fcc Co was studied in r²SCAN, where its density of states within about 0.2 eV of the Fermi level equals 0.646 states/eV per atom, its mean Fermi velocity equals 5.394 10⁵ m/s, its spin polarisation near the Fermi level equals -60.75 % and its largest spin moment on one atom equals 1.875 μB. Experimentally, Co (cubic close-packed (fcc), nanocrystalline, Fm-3m) has an ordered moment of 1.8 μB (film, 21.6 nm, for Co, 300 K, SQUID magnetometry).
VSn2S2Se4 (Cm) (+0.75% biaxial strain in the (001) plane) was studied in PBE+D3(BJ), where its density of states within about 0.2 eV of the Fermi level equals 0.512 states/eV per atom, its spin polarisation near the Fermi level equals 60.92 %, its largest spin moment on one atom equals 1.171 μB, its energy relative to the unstrained cell equals 0.780 meV/atom and its mean in-plane stress, positive in tension equals 0.790 GPa.
MoW2 (Fmmm) was studied in PBE, where its density of states within about 0.2 eV of the Fermi level equals 0.518 states/eV per atom and its mean Fermi velocity equals 7.227 10⁵ m/s.
Within PBE, HfN3VZr (Imm2) (ε_biax = +2% in the (001) plane, all other strains zero) is found to have a density of states within about 0.2 eV of the Fermi level of 0.423 states/eV per atom, a spin polarisation near the Fermi level of 26.64 % and a largest spin moment on one atom of 1.602 μB.
Within LDA, ZrCd2 (I4/mmm) (-1.5% biaxial strain in the (001) plane) is found to have a density of states within about 0.2 eV of the Fermi level of 0.630 states/eV per atom and a mean Fermi velocity of 5.596 10⁵ m/s.
C5NbTa3Ti (R3m) (under uniaxial strain of -1% in the [0001] direction) was studied in r²SCAN, where its density of states within about 0.2 eV of the Fermi level equals 0.272 states/eV per atom.
Cd4SSeTe2 (Pm) was studied in r²SCAN, where its density of states within about 0.2 eV of the Fermi level equals 0.136 states/eV per atom.
Within PW91, FePd (R-3m) is found to have a density of states within about 0.2 eV of the Fermi level of 0.826 states/eV per atom, a mean Fermi velocity of 3.983 10⁵ m/s, a spin polarisation near the Fermi level of -67.34 % and a largest spin moment on one atom of 2.886 μB. When FePd (CuAu type, P4/mmm) is measured, the ordered moment is 2.9 μB (for Fe, ordered state).